Task: estimate the PBE result for NaCl-type mercury(II) sulfide.
Answer: cell volume per atom 21.8 Å^3/atom
When HgS (F-43m) is measured, the volume is 25.05 Å³/atom (diffraction).

Task: estimate the PBE+SOC result for potassium scandium tetrafluoride (I$\bar{4}$m2).
Answer: calculated E$_{g}$^dir 6.046 eV

Q: What does SevenNet-0 (machine-learned potential) give for Co$_{2}$HfGeSi$_{4}$ (Pm)?
A: The arithmetic mean of the Voigt and Reuss shear moduli is 35.44 GPa, the E$_{Hill}$ is 96.98 GPa, the Voigt-Reuss-Hill Poisson ratio ν$_{VRH}$ is 0.368, the polycrystalline longitudinal elastic wave velocity v$_{l}$ is 5.040 km/s, the isotropic aggregate V$_{S}$ is 2.302 km/s and the Θ$_{D}$ (elastic) is 313.6 K.

Q: What does PET-OMat-S (machine-learned potential) give for Hg$_{5}$S$_{2}$Se$_{2}$Te (I$\bar{4}$m2)?
A: The elastic stiffness coefficient c$_{44}$ is 21.03 GPa, the Voigt-Reuss-Hill Poisson ratio ν$_{VRH}$ is 0.350, the polycrystalline longitudinal elastic wave velocity v$_{l}$ is 2.864 km/s, the isotropic aggregate V$_{S}$ is 1.377 km/s and the Θ$_{D}$ (elastic) is 147.8 K.

Task: estimate the PBE result for GaLiHf (P$\bar{6}$m2).
Answer: calculated energy gap 0.00 eV

Q: What does r2SCAN give for InCuAg (I4mm) ([001] axis strained by +1%, remaining dimensions unchanged)?
A: The density of electronic states g(E) within roughly 0.2 eV on either side of the Fermi level is 0.237 states/eV per atom and the mean Fermi velocity ⟨v$_{F}$⟩ is 12.60 10⁵ m/s.

Task: estimate the r²SCAN0 result for GaScY$_{2}$N$_{4}$ (P2/m).
Answer: calculated energy gap 2.58 eV

Task: estimate the PBE result for GeSiN$_{2}$O (Cm) (uniaxial strain ε = -0.5% along [100]).
Answer: strain-induced change in total energy 0.228 meV/atom and uniaxial stress (tension positive) -0.897 GPa